{"compound": "HfMoB4", "space_group": "P6/mmm", "method": "DFT-r2SCAN", "c33 [GPa]": 474.8, "c44 [GPa]": 214.1, "Poisson's ratio from the Hill-averaged bulk and shear moduli": 0.204, "v_L (polycrystal) [km/s]": 7.750, "isotropic aggregate V_S [km/s]": 4.727, "elastic-constant Debye temperature T_D [K]": 740.0}
{"compound": "Mg2Er", "space_group": "I41/amd", "method": "DFT-r2SCAN", "volume [Å³ per atom]": 25.9, "experiment": "Mg2Er (P63/mmc): volume = 25.20 Å³/atom (diffraction)"}
{"compound": "NbW2TiC4", "space_group": "Cmm2", "method": "r2SCAN+SOC", "D(E) averaged from about 0.2 eV below to about 0.2 eV above E_F [states/eV per atom]": 0.635}
{"compound": "ordered Sn0.25Si0.75", "space_group": "R3m", "system": "(0001) plane strained biaxially by +0.8%", "method": "SevenNet-l3i5 (machine-learned potential)", "strain energy [meV atom⁻¹]": 1.170, "mean in-plane normal stress in the tension-positive convention [GPa]": 0.977}
{"compound": "CdPb4S5", "space_group": "Immm", "method": "DFT-r2SCAN", "volume [Å³ per atom]": 25.4}
{"compound": "PdCuAl2", "space_group": "P4/mmm", "method": "MACE-MPA-0 (machine-learned potential)", "remark": "without LO-TO splitting", "top zone-centre optical mode [cm⁻¹]": 291}
{"compound": "TiNbGaAl", "space_group": "Pmmm", "method": "DFT-PBEsol", "formation energy [eV atom⁻¹]": -0.41}
{"compound": "RbCsMgBr3Cl", "space_group": "Imm2", "method": "DFT-PBEsol", "formation energy [eV atom⁻¹]": -1.87}